First-principles data

DFT (PBEsol) predicts that AuGeSb in F-43m (remark: doubtful: two programs disagree under PBEsol) has an optical constant n at 193 nm of 0.795.
r2SCAN meta-GGA gives CrCd3 in Pm-3m (remark: not the ground state) a ρ of 8.107 g/cm3, a mean distance to the closest neighbouring atom of 3.043 Å, a unit cell dimension a of 4.304 Å and a mean bond length between the Cr site and its 12 nearest neighbours of 3.043 Å.
rev-vdW-DF2 predicts that Ca2CN2H2 in P-3m1 has a V/N of 13.9 Å³/atom.
PBEsol+DMFT predicts that Mn2Fe3Ni5 in P4/mmm has a calculated band gap E_g of 0.00 eV.
r2SCAN meta-GGA gives SrPtGa in P2_13 a V/N of 25.1 Å³/atom.
DFT-LDA gives Hg2ZnTe3 in P-3m1 an E_form of -0.11 eV atom⁻¹.
r2SCAN meta-GGA predicts that TaMoRh8 in Cmmm (+1% biaxial strain in the (001) plane) has a unit cell dimension a of 3.893 Å, a lattice constant b of 19.41 Å, a c-axis lattice parameter of 3.812 Å, a ρ of 12.68 g/cm3, a mean distance to the closest neighbouring atom of 2.695 Å and a shortest Rh nearest-neighbour distance of 2.652 Å.
TM predicts that PbGeTe6 in P4/mmm (+0.8% (110) biaxial strain) has a DOS within ~0.2 eV of E_F of 0.401 states/eV per atom.
r2SCAN meta-GGA predicts that Ta2B in I4/mcm has an E_form of -0.58 eV atom⁻¹.
rev-vdW-DF2 gives Hf5S3Se6Te in P3m1 an E_form of -1.40 eV atom⁻¹.
DFT (PBEsol) predicts that K2TaRuO6 in Fm-3m (remark: not the ground state; doubtful) has a V/N of 12.1 Å³/atom.
DFT-LDA predicts that NaGaO2 in R-3m (on the lattice of AgGaO2) has a calculated band gap E_g of 1.38 eV.
AK13 gives B-Ta2O5 in C2/c (-3% uniaxial strain along [100]) (remark: doubtful) a direction-averaged hole mass m_h (harmonic mean) of 4.219 m₀.
HSE06 hybrid DFT predicts that beta-manganese pyrovanadate (-0.8% (001) biaxial strain) has a highest spin moment of any atom of 4.373 Bohr magnetons, an energy relative to the unstrained structure of 0.566 meV atom⁻¹ and a mean in-plane stress σ_∥ (positive = tensile) of -0.846 GPa. As measured, unstrained Mn2V2O7 (alpha, triclinic, P-1) has an ordered moment of 5.19 μB (single crystal, for Mn, 4 K, single-crystal neutron diffraction refinement).
DFT (PBEsol) predicts that BaSrAgBi in F-43m has a calculated band gap E_g of 0.00 eV.
r2SCAN meta-GGA gives AgCuCl6 in R-3 (pressurized to 4.5 GPa) a V/N of 19.8 Å³/atom.